* LiSr3SbO6 (space group R-3c): revPBE E_form -2.25 eV per atom
* HfZrO₄ (space group Pc), at 4 GPa: GLLB-SC average electron effective mass 1.45 m0
* rhodochrosite (MnCO₃) (space group R3̄c): DFT (r2SCAN) V/N 10.2 Å³ per atom [experiment: volume = 10.28 Å³/atom (diffraction)]
* NbP (space group P6̄m2), +1.5% biaxial strain in the (0001) plane: DFT (PBEsol) a-axis length 3.340 angstrom, lattice parameter c 3.283 angstrom, crystal density 6.485 g/cm³, mean nearest-neighbour (NN) spacing 2.532 angstrom, minimum first-shell coordination distance d_min of P 2.532 angstrom, longest center-to-vertex distance in the P coordination polyhedron 2.532 angstrom [experiment: unstrained NbP (tetragonal, I41md): density = 6.5 g/cm³ (298 K)]
* LaPd2Ge2 (space group I4/mmm), +2% uniaxial strain along [100]: SevenNet-0 (machine-learned potential) strain energy 1.734 meV/atom, tension-positive uniaxial stress 1.402 GPa
* In₂GaAlO₆ (space group P6̄m2): PBEsol+D3 average electron effective mass 0.23 m0
* TaSnS₄ (space group P2/m): PBE+D3(BJ) V/N 21.4 Å³ per atom
* MgZnO2 (space group Cm), +1.5% biaxial strain in the (001) plane: rigid-ion Morse (force field) V/N 12.0 Å³ per atom
* GaAlN2 (space group Cm), -3.6% biaxial strain in the (100) plane, other dimensions held: DFT (PBE) average electron effective mass 0.26 m0
* α-Ta, +2.25% shear strain between [110] and [001]: DFT (PBE) electronic density of states near the Fermi level (within about 0.2 eV) 1.358 states/eV per atom, ⟨vF⟩ 5.828 10⁵ m/s, strain energy 2.098 meV/atom, shear stress 1.733 GPa
* cubic LaAlO₃ (space group Pm3̄m), at 9 GPa: HSE06@PBE calculated direct gap Eg,dir 5.389 eV [experiment: LaAlO3 (R-3c) at ambient pressure: band gap = 5.6 eV (single crystal, optical measurement)]
* PbCl2-type CdF₂: mBJ calculated bandgap 6.15 eV [experiment: CdF2 (Fm-3m): band gap = 8.0 eV (approximate)]